Computed values

ScSbSeTe2 (R3m), sheet, 1 layer by PBE+D3(BJ) -> calculated E_gap 0.84 eV
AlB3N4 (P3m1, trigonal) by LAK -> calculated E_gap 4.53 eV
Si3GeSn2 (I-4m2) by HSEsol -> calculated E_gap 0.80 eV
Mg2Zn2TeSe3 (R3m, rhombohedral) by DFT-HSE06 -> calculated E_gap 1.54 eV
fluorite-type lanthanum dihydride, (110) facet, film thickness 7.9 Å by DFT-PBEsol -> calculated E_gap 0.00 eV [lab value: bulk LaH2 (Fm-3m): band gap 0 eV (metallic, no gap)]
WMoSe2Te2 (Pm, monoclinic), 2D sheet, N = 2 layers by PBE0@PBE -> calculated E_gap 2.22 eV
indium tungsten oxide (InWO3) (Pm-3m, cubic) by DFT-r2SCAN -> calculated E_gap 0.00 eV
wurtzite ZnO (P63mc), (10-10) surface, 11.2 Å film by HSE06@PBE -> calculated E_gap 2.57 eV [lab value: bulk ZnO (P63mc): band gap 3.37 eV (300 K)]